Simulation summary

Task: estimate the PBEsol result for AgCu3In (P-1).
Answer: volume 15 Å³ per atom

In the lab, C3H12GaN (R3m) at ambient pressure shows a volume of 9.78 Å³/atom (150 K, diffraction).
Q: What does PET-MAD-S 1.6+D3(BJ) (machine-learned potential) give for rhombohedral C<sub>3</sub>H<sub>12</sub>GaN (No. 160) (pressure: 6 GPa)?
A: The volume is 7 Å³ per atom.

Task: estimate the PET-OMat-S (machine-learned potential) result for tetragonal KHg<sub>4</sub>Bi<sub>3</sub> (No. 123) (under biaxial strain of -4.5% in the (001) plane).
Answer: volume 34 Å³ per atom

Task: estimate the r2SCAN result for Hf3Pd2Al3 (P-62m) (-1% uniaxial strain along [1-100]).
Answer: volume 18 Å³ per atom

Q: What does vdW-DF3-opt1 give for Pd2CuSn (P4/mmm) (at 6 GPa)?
A: The volume is 15 Å³ per atom.

Q: What does PET-OMat-S (machine-learned potential) give for chalcopyrite-type CuPN<sub>2</sub> (uniaxial strain ε = -2.4% along [001])?
A: The volume is 10 Å³ per atom.

Task: estimate the PBEsol result for Zr5Al3 (I4/mcm).
Answer: volume 20 Å³ per atom

Task: estimate the r2SCAN result for tetragonal Fe<sub>4</sub>Rh<sub>5</sub>Zn (No. 123).
Answer: volume 13 Å³ per atom

Task: estimate the PBEsol result for monoclinic CaPdGa (No. 14) (under biaxial strain of +1% in the (100) plane).
Answer: volume 20 Å³ per atom

Task: estimate the rev-vdW-DF2 result for VHfPtSe6 (P3m1).
Answer: volume 22 Å³ per atom

Task: estimate the r2SCAN result for rhombohedral Ti<sub>2</sub>Ag<sub>5</sub> (No. 166) (pressure: 12 GPa).
Answer: volume 16 Å³ per atom

Experiment gives CaSiO3 (P-1) at ambient pressure a volume of 13.23 Å³/atom (diffraction).
Q: What does AM05 give for davemaoite (CaSiO<sub>3</sub>) (No. 221) (pressure: 9 GPa)?
A: The volume is 9 Å³ per atom.

Task: estimate the PBEsol result for cubic CsRbHgTe (No. 215).
Answer: volume 40 Å³ per atom

Q: What does r2SCAN give for Ag9Cu (P4/m) (-3% biaxial strain in the (100) plane)?
A: The volume is 16 Å³ per atom.

Q: What does PBEsol give for CsRuO₃ (R-3m)?
A: The volume is 17 Å³ per atom.

Task: estimate the HSE06 result for Sr2GeO2Te2 (C2/m) (at 3 GPa).
Answer: volume 22 Å³ per atom

Experimentally, FeAs (Pnma) has a volume of 13.81 Å³/atom (diffraction).
Task: estimate the r²SCAN+rVV10 result for tetragonal FeAs (No. 109).
Answer: volume 15 Å³ per atom

Task: estimate the GAM result for hexagonal Ni<sub>7</sub>Pb (No. 187) (remark: doubtful).
Answer: volume 13 Å³ per atom

Task: estimate the EAM (force field) result for triclinic Co<sub>2</sub>Ni<sub>3</sub>Pt<sub>5</sub>Cu<sub>6</sub> (No. 1) (ordering with P1 symmetry, 47% of pairs unlike).
Answer: volume 12 Å³ per atom

Task: estimate the PBEsol result for Mg6MnO8 (Fm-3m) (+1% uniaxial strain along [001]).
Answer: volume 10 Å³ per atom

Q: What does PBEsol give for orthorhombic CsKMoOF<sub>5</sub> (No. 44) (under biaxial strain of -2% in the (010) plane)?
A: The volume is 19 Å³ per atom.

Task: estimate the rVV10 result for trigonal RhC<sub>6</sub>N<sub>6</sub>H<sub>3</sub> (No. 162) (under biaxial strain of -2.4% in the (0001) plane).
Answer: volume 13 Å³ per atom

Q: What does mBEEF give for rhombohedral MgLa<sub>2</sub>SnO<sub>6</sub> (No. 148)?
A: The volume is 13 Å³ per atom.

Q: What does r²SCAN-L give for trigonal Hf<sub>2</sub>Zr<sub>3</sub>N<sub>4</sub> (No. 164)?
A: The volume is 13 Å³ per atom.